First-principles data

Na2BaSi4 (Ima2)
functional: HSE06
calculated Eg: 1.56 eV

CdThMo3O12 (P63/m)
functional: r2SCAN
mean atomic volume: 15.7 Å^3/atom
experiment: volume = 15.54 Å³/atom (diffraction)

Zr2Ti2GaC3 (P6_3/mmc, No. 194), interstitial B atom
functional: r2SCAN
binding energy Eb of one inserted B atom: -0.31 eV
excess volume of the cell with one added B atom over the pristine cell: -2.3 Å³
net spin moment change of the simulation cell after inserting one boron atom: 0.00 Bohr magnetons

Na2CuP (Cmcm, No. 63)
functional: r2SCAN+rVV10
mean atomic volume: 19.1 Å^3/atom
experiment: volume = 20.05 Å³/atom (diffraction)

Ba3Lu4O9 (R32)
functional: r2SCAN
magnetic moment: 0.00 μB/atom

Bi2Mo3O12 (P21/c)
functional: r2SCAN
compression modulus: 53 GPa

BeIn2SiN4 (I-4), (102) surface
functional: r2SCAN
γ_surf: 1.90 J/m²

ZrNb5C5 (C2/m, No. 12), dilute N solute
functional: PBEsol
E_sol(N_C): -2.93 eV
ΔH_sol(N on C site) at saturation: 0.36 eV
volume change per N atom substituting for C: -1.2 Å³

ZrIrSi (Pnma, No. 62), (210) facet
functional: the study of adsorption in HSE06+D4 (starting from r2SCAN's structures)
HSE06+D4 adsorption energy of hydrogen: -0.889 eV

RuBe7Ge8As16 (P1)
functional: r2SCAN
density: 5.02 g/cm³
decomposition energy (negative if stable): 74 meV atom⁻¹
cohesion energy: 3.61 eV atom⁻¹

CsAu3Si2 (Pmmn, No. 59), (101) facet
functional: r2SCAN
γ_surf: 0.56 J/m²

YMo6Se8 (R-3, No. 148), (01-12) facet
functional: r2SCAN
workfunction: 5.09 eV

Fe4O5 (Cmcm, No. 63)
functional: r2SCAN+U
compression modulus: 189 GPa
experiment: bulk modulus = 201 GPa (high-pressure Fe4O5, powder, 300 K, synchrotron XRD in diamond-anvil cell)

SnRu15C64O64 (C2/m, No. 12)
functional: r2SCAN+rVV10
mean atomic volume: 15.3 Å^3/atom

C3S2 (Cmce, No. 64)
functional: HSE06
calculated Eg: 2.43 eV

D022 TiAl3 (I4/mmm, No. 139)
functional: a learned potential, quasi-harmonic to first order, on a structure that the potential relaxed and DFT didn't
thermal expansion coefficient along the c axis at 300 K from a machine-learned potential: 12.6 ppm/°C
experiment: linear thermal expansion coefficient = 13.5 10⁻⁶/K